Simulation summary

Y₅PtAu₄ in P4/mmm, (110)-oriented surface, 10.0 Å slab by vdW-DF3-opt2 -> DOS within ~0.2 eV of EF 0.813 states/eV per atom
CoCu2Al2 in R3m, Si substituting for Al (next to 9 Al and 3 Co), 1 in 14 by GGA-PBEsol -> DOS within ~0.4 eV of EF 0.627 states/eV per atom, near-EF spin polarization -22.53 %, highest spin magnetic moment among all atomic sites 0.817 Bohr magnetons
ScAgSe₂ in P2₁2₁2₁, (001)-oriented surface, 13.1 Å slab by r²SCAN -> CBM depth below vacuum 4.96 eV
MgCd₂SeTe₂ in Imm2, Al_Cd (next to 2 Se and 2 Te), 1 of 10 replaced by r2SCAN+D3(BJ)+SOC (remark: doubtful: it includes the strain energy of another functional's geometry) -> ΔE_sub 1.06 eV
LiPF6 in Fm-3m, (001) surface, 14.6 Å film by PET-MAD-S 1.6 (machine-learned potential) -> surface energy σ 0.16 J m-2
SrMgSc₂Au₄ in R3̄m, W_Sc, 1 of 8 replaced by r2SCAN+SOC (remark: doubtful: it includes the strain energy of another functional's geometry) -> ΔE_sub 3.99 eV
BaHgSe₂ in Pmc2₁, Cd_Hg (3-fold site), 12.5% Cd substitution by DD-PBE0 -> calculated max. energy gap near EF 1.739 eV, calculated gap between the highest occupied and lowest unoccupied levels 1.739 eV [measured: undoped BaHgSe2 (Pmc21): band gap 1.56 eV (optical diffuse reflectance spectroscopy)]
TiSnS₂Se₂ in Cm, P_S (site 3 of 3), 1 of 12 replaced by r²SCAN -> ΔE_sub 1.69 eV
ordered Tl₂S₀.₅Te₀.₅ in P1̄ by r²SCAN -> mean atomic volume 34.1 A^3/atom
MgZnIn in P6̄m2, (112̄0)-oriented surface, 9.3 Å slab by r²SCAN -> avg. NN distance rNN 2.847 Å, distance between the top and bottom atomic planes of the slab 7.827 Å, min. internuclear distance 2.730 Å
Cs₄Al₄AsTe₇ in P1, intermediate defect pair by r²SCAN -> total spin magnetic moment of the cell 2 Bohr magnetons, highest spin magnetic moment among all atomic sites 0.410 Bohr magnetons, pair binding energy (negative = bound) 0.032 eV
LaRh2NiB in P2/m, Fe substituting for Ni, 1 in 6 by PET-OMat-S (machine-learned potential) -> ΔE_sub 0.93 eV